[DFT-PBEsol] NbSi2 (P6_222, #180), using the MoSi2 cell parameters: incompressibility = 262 GPa; vs expt.: unstrained NbSi2 (P6222): bulk modulus = 191.5 GPa (single crystal, resonant ultrasound spectroscopy)
[DFT-r2SCAN] BiCs2F6Rb (Fm-3m, #225): volume = 23.6 A^3/atom; vs expt.: volume = 22.96 Å³/atom (diffraction)
[DFT-PBEsol] zinc-blende SZn (F-43m, #216): Voigt-Reuss-Hill Poisson ratio ν_VRH = 0.307, polycrystalline longitudinal sound velocity = 5.442 km s⁻¹, shear sound speed (polycrystalline) = 2.869 km s⁻¹, θ_D^el = 356.3 K; vs expt.: Poisson's ratio = 0.32 (295 K, Voigt-Reuss-Hill average of measured elastic constants), longitudinal speed of sound = 5.31 km/s (sphalerite, mean value for mineral), transverse speed of sound = 2.78 km/s (from the shear modulus and density), Debye temperature = 315 K (cubic, 300 K)
[DFT-PBEsol] In2O3 (C2/m, #12), -2% biaxial strain parallel to (100): volume = 13.0 A^3/atom; vs expt.: unstrained In2O3 (R-3c): volume = 12.61 Å³/atom (diffraction)
[r²SCAN+D3(BJ)] AsBiGaP (P3m1, #156), using the InGaPAs cell parameters (remark: doubtful): electronic density of states near the Fermi level (within about 0.2 eV) = 0.265 states/eV per atom, Fermi velocity averaged over the Fermi surface = 5.543 10⁵ m/s
[DFT-r2SCAN] NbO8Ti3 (P2/m, #10), +1% biaxial strain parallel to (010) (remark: doubtful): electronic density of states near the Fermi level (within about 0.4 eV) = 0.302 states/eV per atom
[DFT-PBEsol] Co3FeS8 (R-3, #148): E_form = -0.56 eV/atom
[DFT-PBEsol] Ru6Ir (P-3m1), at 6 GPa: volume = 13.2 A^3/atom
[HSE06@PBE] HfO8Zr3 (Amm2, #38): calculated E_gap = 6.18 eV
[DFT (LDA)] HfO10Zr4 (I4/m, #87), +1% biaxial strain parallel to (100): calculated E_gap = 3.10 eV
[HSE06@PBE] Br2Te (P4_2/mnm, #136): calculated minimum direct energy gap = 1.546 eV
[PBE+D3(BJ)] HfSeTe (Cm, #8), Cm ordering, 54% unlike pairs: density ρ = 7.934 g/cm3, average nearest-neighbor distance ⟨d_NN⟩ = 2.731 Å, a = 12.90 Å, b lattice parameter = 7.600 Å, lattice parameter c = 9.199 Å, lattice parameter β (conventional cell) = 134.4 °